{"formula": "orthorhombic CaHfO3", "sg": "Pnma", "xc": "an estimate of Ce³⁺'s light (PBEsol ΔSCF and a learned potential's force constants, scaled to measurement)", "estimated Ce³⁺ 5d–4f photoluminescence (PL) energy [eV]": 2.98}
{"formula": "Ca2TaMoO6 (calcium tantalum molybdenum oxide)", "sg": "P21/c", "xc": "r²SCAN+U+rVV10", "formation energy per atom [eV per atom]": -3.10}
{"formula": "CaCu4P2 (calcium copper phosphide)", "sg": "R-3m", "xc": "DFT-r2SCAN", "V/N [Å³/atom]": 14.7}
{"formula": "B1 MgO", "xc": "EOM-CCSD", "EOM-CCSD average energy of the F-centre absorption band [eV]": 5.72, "lowest F-center absorption energy (EOM-CCSD) [eV]": 5.72, "F-centre absorption band splitting by equation-of-motion CCSD [eV]": 0.00}
{"formula": "NbW4", "sg": "C2/m", "xc": "DFT-r2SCAN", "D_calc [g cm⁻³]": 16.97, "signed distance to the hull of all other phases (positive above) [meV atom⁻¹]": 9, "cohesive energy of the solid [eV per atom]": 7.71, "electronic density of states at the Fermi level N(E_F) [per eV per atom]": 0.36}
{"formula": "SrCoOSe", "sg": "P63mc", "case": "(10-10) surface", "xc": "r²SCAN+rVV10", "ionization potential [eV]": 4.61}
{"formula": "Nb5Si3 (niobium silicide)", "sg": "I4/mcm", "xc": "DFT-r2SCAN", "elongation of the equilibrium crystal shape": 1.01, "particle flatness (Wulff model)": 1, "area-weighted mean surface energy from the Wulff construction [J/m²]": 2.467, "energy of formation for a particle 5 nanometres in size [eV per atom]": -0.429, "equilibrium crystal shape (ECS) sphericity Ψ": 0.96}
{"formula": "LiCaGaN2 (lithium calcium gallium nitride)", "sg": "P21/c", "xc": "DFT-r2SCAN", "remark": "no self-trapped carrier was found", "stabilisation energy of the self-trapped hole relative to the delocalised hole [eV]": 0.00}